1. LaB [#63]: r2SCAN+rVV10 mass density 5.61 g/cm^3, energy relative to competing phases 38 meV atom⁻¹, atomisation energy per atom 5.63 eV atom⁻¹, electronic density of states at the Fermi level N(EF) 0.75 per eV per atom
2. CoAlB2O6 [#15]: r2SCAN+U magnetization M 0.00 μB/atom
3. NaCa3Mn4Sn4 [#99]: DFT (r2SCAN) shear modulus 26 GPa, Young's modulus 65 GPa
4. Na2MgGa3F12 [#2]: DFT (r2SCAN) ΔEf -2.92 eV atom⁻¹
5. GdNi2O4 [P21/c]: r2SCAN+U (remark: the magnetic order is undecided) magnetization M 0.00 μB/atom
6. elpasolite Cs2KCrF6(111) surface: DFT (r2SCAN) surface energy σ 0.39 J/m²
7. ZnBe31O32 [#115]: DFT (r2SCAN) shear modulus 157 GPa, Young's modulus 381 GPa
8. Ca3Ti2O7 [#36]: HSEsol computed VBM–CBM gap 4.07 eV [observed: band gap 3.94 eV (single crystal, 300 K, optical absorption)]
9. Zr4CoNi [I422]: DFT (PBEsol) shear modulus 28 GPa, Young's modulus 79 GPa
10. ThCu2P2 [#164]: r2SCAN+rVV10 compression modulus 121 GPa
11. PbCuScTe3 [#63]: r2SCAN+rVV10 volume per atom 26.9 Å3/atom
12. CuPd2Ir3O6(0001) surface [#164]: DFT (r2SCAN) surface energy σ 1.44 J/m²